compound, space group, case, measured, functional, remark, result
ordered In0.625Ga0.375Sb, I-4m2, -, -, HSE06, -, direction-averaged hole mass mh (harmonic mean) 0.057 m_e; mixing enthalpy with respect to F-43m InSb and F-43m GaSb 17.80 meV per atom
Ge3Sn6C, R3m, at 3 GPa, -, r²SCAN, -, lattice parameter a 4.175 Å; unit cell dimension c 52.06 Å; D_calc 5.971 g/cc; mean nearest-neighbour distance 2.470 Å; shortest C–neighbor distance in the first coordination shell 2.169 Å; longest C–neighbour distance in the first coordination sphere 2.169 Å
BeS, P4/nmm, -, -, r2SCAN+D3(BJ), -, atomic volume 15.8 Å3/atom
ordered MoAs0.5P0.5, Imm2, -, -, SevenNet-0 (machine-learned potential), -, Hill shear modulus 35.36 GPa; Young's modulus E in the Hill approximation 99.00 GPa; Poisson's ratio νH in the Hill approximation 0.400; aggregate compressional wave velocity VP 5.224 km s⁻¹; shear sound speed (polycrystalline) 2.133 km s⁻¹; elastic Debye temperature θD 285.9 K
LaNi3Cu2, P6/mmm, -, -, HSE06, -, electronic DOS in a window of about ±0.2 eV centered on the Fermi energy 0.312 states/eV per atom
A15 Nb3Si, Pm-3n, -, Nb3Si (Pm-3m): volume = 18.79 Å³/atom (diffraction), LDA, -, atomic volume 16.0 Å3/atom
SrCa2O3, P-3m1, -, -, rigid-ion Morse (force field), -, lowest q = 0 optical phonon frequency ν_opt (minus sign if imaginary) 133.9 cm^-1
ordered Hg0.5Mg0.5S0.75Se0.25, Pmm2, -, -, TM, -, direction-averaged hole mass mh (harmonic mean) 0.373 m_e
spinel Mg2GeO4, -, uniaxial strain ε = -1.5% along [001], -, BLYP, -, lowest q = 0 optical phonon frequency ν_opt (minus sign if imaginary) 189.2 cm^-1
Zr2AuAl2, P4/mbm, -, -, PET-OMat-S (machine-learned potential), -, lowest q = 0 optical phonon frequency ν_opt (minus sign if imaginary) 44.04 cm^-1
ZrTaRu2, P4/mmm, -, -, HSEsol, -, computed bandgap 0.00 eV
alpha-V2O5, -, +1.5% (100) biaxial strain, "V2O5 (oP14, Pmmn): a = 11.52 Å (on the paper's own axes); unstrained V2O5 (Pmmn): density = 3.357 g/cm³", r²SCAN, -, lattice parameter a 3.508 Å; b-axis lattice constant 11.69 Å; unit cell dimension c 4.442 Å; D_calc 3.315 g/cc; mean nearest-neighbour distance 1.686 Å; shortest O–neighbor distance in the first coordination shell 1.573 Å
YLuZr, P3m1, -, -, r²SCAN, -, "electronic DOS in a window of about ±0.2 eV centered on the Fermi energy 1.347 states/eV per atom; Fermi velocity averaged over the Fermi surface 2.517 10⁵ m/s; direction-averaged ωp 3.301 eV; bare in-plane plasma frequency ωp,ab 3.623 eV; ωp ∥ c 2.538 eV; (ρλ)_avg over directions 13.98 10⁻¹⁶ Ω m²"
BeO, P63/m, -, "BeO (bromellite, P63mc): shear modulus = 162 GPa (isotropic average); BeO (wurtzite, P63mc): Young's modulus = 310 GPa (ceramic, 298 K)", PET-OMAD-S (machine-learned potential), -, Hill shear modulus 95.27 GPa; Young's modulus E in the Hill approximation 240.7 GPa; single-crystal elastic constant C11 279.4 GPa; single-crystal elastic constant C12 106.3 GPa; single-crystal elastic constant C13 102.0 GPa; single-crystal elastic constant C33 352.6 GPa
ZrTe2, R-3m, -0.5% biaxial strain in the (0001) plane, -, r2SCAN+D3(BJ), -, lowest q = 0 optical phonon frequency ν_opt (minus sign if imaginary) 101.9 cm^-1
Y2SiSe, P4/mmm, -, -, HSEsol, without LO-TO splitting, highest phonon wavenumber at q = 0 (without LO–TO splitting) 291 cm^-1
BaHfBi2O8, C2/m, -, -, r2SCAN+D3(BJ)-ATM, -, atomic volume 15.7 Å3/atom
LaLu2Cu, P4mm, -, -, HSE06, -, K0 46 GPa
LaRhAu2, I4/mmm, -, -, HSE06, -, electronic DOS in a window of about ±0.2 eV centered on the Fermi energy 0.172 states/eV per atom; Fermi velocity averaged over the Fermi surface 7.241 10⁵ m/s
PbS2, I4/mcm, uniaxial strain ε = +3.6% along [100], -, PBEsol, -, atomic volume 23.1 Å3/atom
AlB3P3As, Pm, -, -, GFN1-xTB (tight binding), -, atomic volume 14.5 Å3/atom
TiNbRu4Al2, P4/mmm, -, -, PET-OMAD-S (machine-learned potential), without LO-TO splitting, highest phonon wavenumber at q = 0 (without LO–TO splitting) 367 cm^-1
Co2NiAl3, C2/m, -3% (001) biaxial strain, -, r2SCAN+rVV10, -, computed bandgap 0.00 eV
Cu5In, P2/m, -, -, r²SCAN, doubtful: two programs disagree under PBEsol, b-axis lattice constant 3.828 Å